Simulation summary

formula, space group, system, method, remark, volume [Å³/atom], lab value
Y3Sc2In2N7, I4/mmm, -, PBEsol, -, 13, -
MgSr4Ba, Amm2, -, PET-OMat-S (machine-learned potential), -, 50, -
V3AlC2N2, P-6m2, -, r2SCAN, doubtful, 9, -
Cu2SiSe3, Cm, -, PET-OMAD-S (machine-learned potential), -, 20, -
Cu2TlCsBr4, I222, -, SOGGA, -, 33, -
Ni5Co, P-62m, -, PBEsol, -, 10, -
TiNiPt2AlGa, Pmm2, Pmm2 order with 50% unlike pairs, PBEsol, -, 14, -
Al3InAs4, I4/mmm, -, CHGNet 0.3.0 (machine-learned potential), -, 20, -
In2WOF5, I4mm, at 12 GPa, optPBE-vdW, -, 14, -
Cd3MgS4, R3m, -, HSE06, -, 25, -
KNi2Se2, I4/mmm, -, PBEsol, -, 19, "volume 20.49 Å³/atom (300 K, diffraction)"
Nb2Li2SeTe3, P3m1, at 4 GPa, LDA, -, 19, -
GaIn5Te8, I-4, -, MACE-MPA-0 (machine-learned potential), -, 34, -
TiAu4, I4/m, -, r2SCAN+rVV10+SOC, -, 17, -
Pt4NbS6Se4, P3m1, -, r2SCAN+rVV10, -, 20, -
AlIn3P4, R-3m, -, r2SCAN, -, 20, -
wurtzite SiGe, P63mc, -, r2SCAN, -, 21, -
Tl2La4O, I4/mmm, -, r2SCAN, -, 30, -
IrSr6O, P-31m, -0.8% uniaxial strain along [0001], HISS, -, 40, -
Sn2Nb2O7, C2/m, -, r2SCAN, -, 14, -
In4NAsSb2, P3m1, -, PBEsol, -, 28, -
W2Zr2N3, C2/m, +1.6% uniaxial strain along [100], r2SCAN, -, 12, -
In3GaN2Sb2, Pm, -, PBEsol, -, 21, -
C2H5F6N2Sb, P21/c, -, HSE06+D3, -, 11, "volume 11.39 Å³/atom (143 K, diffraction)"
HgZn3Mg6S2Te8, Cm, -1% biaxial strain in the (100) plane, HSE06, -, 30, -
WZrGe2Si2, C2/m, at 2.5 GPa, SevenNet-0 (machine-learned potential), -, 16, -
VNbS2Se2, P-3m1, no spin, r2SCAN+rVV10, -, 20, -
MoKCsOF5, Imm2, +1% biaxial strain in the (010) plane, PBEsol, -, 20, -
TiVNi2Si4, P4/mmm, P4/mmm order with 67% unlike pairs, r2SCAN, -, 12, -
Bi2ScBa7O2, I4/mmm, -, MACE-MPA-0 (machine-learned potential), -, 38, -
Li2HgSiSSe3, Cm, Cm order with 67% unlike pairs, PET-OMat-S (machine-learned potential), -, 24, -
BiNaS2, Pm, -, HSE06, -, 24, -